Computed values

When FeGa3 [P42/mnm, tetragonal] (biaxial ε_∥ = +1.5%, (001) plane) is calculated with GGA-PBE, the average electron effective mass is 1.15 m₀.
We ran GGA-PBE on AlCu [P4/mmm, tetragonal] (uniaxially strained by -2.25% along [110]) and found that its average volume per atom is 13.4 Å3/atom. In the lab, unstrained AlCu (C2/m) shows a volume of 14.03 Å³/atom (diffraction).
When GeO4Zr [Cmmm, orthorhombic] (uniaxially strained by +2% along [100]) is calculated with GGA-PBEsol (remark: doubtful), the low-frequency dielectric constant is 24.9.
When Cu2O [Pn-3m, cubic] is calculated with GGA-PBEsol, the Hill-averaged Poisson ratio is 0.484 and the polycrystalline P-wave velocity is 4.701 km s⁻¹. Experimentally, Cu2O (Pn-3m) has a Poisson's ratio of 0.454 (single crystal, ultrasonic) and a longitudinal speed of sound of 4.5 km/s (single crystal).
We ran HSE on LiCrPBr [P3m1] (+4.5% biaxial strain in the (0001) plane, other dimensions held) and found that its calculated bandgap is 1.16 eV.
When Ge3Pb [P63mc, hexagonal] is calculated with GGA-PBEsol (remark: doubtful: it includes the strain energy of another functional's geometry), the enthalpy of formation is 0.21 eV per atom.
When N2OSi2 [Cmc21, orthorhombic] (+2.4% uniaxial deformation along [010], cell otherwise fixed) is calculated with PBE0@PBE, the calculated bandgap is 7.01 eV.
We ran GGA-PBE on ordered SnS1.5Se0.5 [Ima2, orthorhombic] (biaxial ε_∥ = +0.5%, (001) plane) and found that its lattice constant a is 7.644 Å, its b lattice parameter is 10.69 Å, its lattice parameter c is 7.460 Å, its mass density is 4.494 g/cm^3, its average distance from each atom to its closest neighbor is 2.623 Å and its shortest Sn–neighbor distance in the first coordination shell is 2.598 Å.
When Ge2In6O9Pt [Fm-3m, cubic] is calculated with SevenNet-l3i5 (machine-learned potential), the average volume per atom is 14.9 Å3/atom. As measured, it has a volume of 14.14 Å³/atom (293 K, diffraction).
We ran PET-MAD-S 1.6 (machine-learned potential) on PdSi2Ti [Pmc21, orthorhombic] (biaxial ε_∥ = -2%, (010) plane) and found that its average volume per atom is 14.5 Å3/atom.
We ran r²SCAN on GePd [Pmma, orthorhombic] and found that its density of states within about 0.2 eV of the Fermi energy is 0.325 states/eV per atom.
When GeSi10Sn [Cm, monoclinic] is calculated with r²SCAN (remark: doubtful: it includes the strain energy of another functional's geometry), the enthalpy of formation is 0.06 eV per atom.